Simulation summary

Crystal, Space group, System, Functional, Remark, Result, experiment
IrPtSi2, P21/m, "Ga substituting for Si (6-fold site), 12.5% Ga", GGA-PBE, -, lattice parameter a 5.516 angstrom; unit cell dimension b 3.526 angstrom; lattice parameter c 6.192 angstrom; ⟨d⟩ from the doped site to its 6 NNs 2.582 angstrom; ΔV/V (per-atom volumes) 0.865 %, -
AgLiS, Cmcm, "(100) slab, film 9.0 angstroms in thickness", LDA, -, surface formation energy 0.44 J/m², -
BBe2F2KO3, R32, "neutral fluorine vacancy, supercell of 36 atoms", HSE06@PBE, -, calculated maximum bandgap in the neighbourhood of the Fermi energy 5.716 eV; calculated highest occupied to lowest unoccupied eigenvalue gap 1.386 eV; total spin magnetic moment of the cell 1 Bohr magnetons; maximum local spin moment 0.067 Bohr magnetons, undoped BBe2F2KO3 (R32): optical gap = 8.43 eV (UV absorption edge)
NiO12Ti3Y4, P-1, -, r2SCAN+rVV10, not the ground state; doubtful: it includes the strain energy of another functional's geometry, formation energy from the elements -3.44 eV atom⁻¹, -
Bi4ClO4P, C2/m, "(010) slab, film 3.8 angstroms in thickness", GGA-PBE, doubtful: it includes the strain energy of another functional's geometry, surface formation energy 0.36 J/m², -
1T-RhTe2, P-3m1, "(10-10) surface, 13.5 Å film", GGA-PBEsol, doubtful, density of states within about 0.2 eV of the Fermi energy 0.562 states/eV per atom, -
Ba2TiNbO6, P4/mmm, -, r2SCAN+SOC, -, density of states within about 0.4 eV of the Fermi energy 0.224 states/eV per atom, -
α′-Ag3In, Pm-3m, "(111) slab, film 4.9 angstroms in thickness", r2SCAN+SOC, -, WF 4.23 eV, -
α-O5SV, -, -, HSE, -, calculated highest occupied to lowest unoccupied eigenvalue gap 3.247 eV; maximum local spin moment 1.074 Bohr magnetons, -
SSe5Sn3, -, "antimony substituting for selenium (site 3 of 5) in a sheet, on 1 of 15 sublattice sites", WC, doubtful, total spin magnetic moment of the cell 0.963 Bohr magnetons, -
GeS3Se3Sn5, -, free-standing 2D crystal, rev-vdW-DF2, doubtful, electron affinity (EA) 3.50 eV, -
2H-CuGaO2, -, "(11-20) slab, film 5.9 angstroms in thickness", GGA-PBEsol, -, electron affinity (EA) 4.15 eV, -
Al3AsP2, P1, "selenium substituting for arsenic (site 1 of 2), on 1 of 4 sublattice sites", GGA-PBE, doubtful, total spin magnetic moment of the cell 0.276 Bohr magnetons; maximum local spin moment 0.009 Bohr magnetons, -
cobalt blue (Al2CoO4), -, "manganese substituting for cobalt, on 1 of 4 sublattice sites", vdW-DF, doubtful: it includes the strain energy of another functional's geometry, substitution energy E_sub -1.62 eV, -
YB4, P4/mbm, "C substituting for B (site 2 of 3), 1 in 32", LDA, -, lattice parameter a 7.013 angstrom; lattice parameter c 3.927 angstrom; ⟨d⟩ from the doped site to its 5 NNs 1.657 angstrom; ΔV/V (per-atom volumes) -0.845 %, -
AlGa5Se6, -, sheet, LDA, doubtful: it includes the strain energy of another functional's geometry, enthalpy of mixing from the two-dimensional end members GaSe and AlSe of the same structure type -3.867 meV per atom, -
TaWS4, Pmma, "sheet, 2 layers", PBE+D3(BJ), -, average nearest-neighbour interatomic distance 2.424 angstrom; thickness excluding van der Waals radii 9.155 angstrom; average layer-to-layer distance 6.006 angstrom, -
HfZrSe2Te2, P2/m, "neutral Zr vacancy, 24-atom cell", optB88-vdW, -, density of states within about 0.4 eV of the Fermi energy 0.365 states/eV per atom, -
ordered W0.25Mo0.75Te2, Pmm2, "neutral tellurium vacancy (site 3 of 4), relative to the pure elements, supercell of 24 atoms", GGA-PBE, doubtful: it includes the strain energy of another functional's geometry, formation energy E_f 2.58 eV, -
NiCu3, C2/m, -, GGA-PBEsol, -, lattice parameter a 8.289 angstrom; unit cell dimension b 2.504 angstrom; lattice parameter c 4.326 angstrom; ρ_calc 9.372 g cm⁻³; average nearest-neighbour interatomic distance 2.487 angstrom; β (conventional cell) 100.2 deg, -
AsIn3P2, Pmm2, "neutral indium on the arsenic site, supercell of 24 atoms", r²SCAN, -, mean radial displacement of the defect's first coordination shell (positive outward) 0.116 angstrom; greatest distance moved by any host atom 0.140 angstrom, -
Bi2RuFeO6, R3, -, GGA-PBEsol, not the ground state, density of states within about 0.4 eV of the Fermi energy 0.628 states/eV per atom; spin polarisation near the Fermi level -24.05 %; maximum local spin moment 3.732 Bohr magnetons, -
orthorhombic PdSe2, -, "neutral lithium in an interstitial position, supercell of 24 atoms", rVV10, -, density of states within about 0.4 eV of the Fermi energy 0.582 states/eV per atom, -
TiAl3-type Pd3Ta, -, "(100) slab, film 5.9 angstroms in thickness", LDA, -, density of states within about 0.2 eV of the Fermi energy 0.798 states/eV per atom, -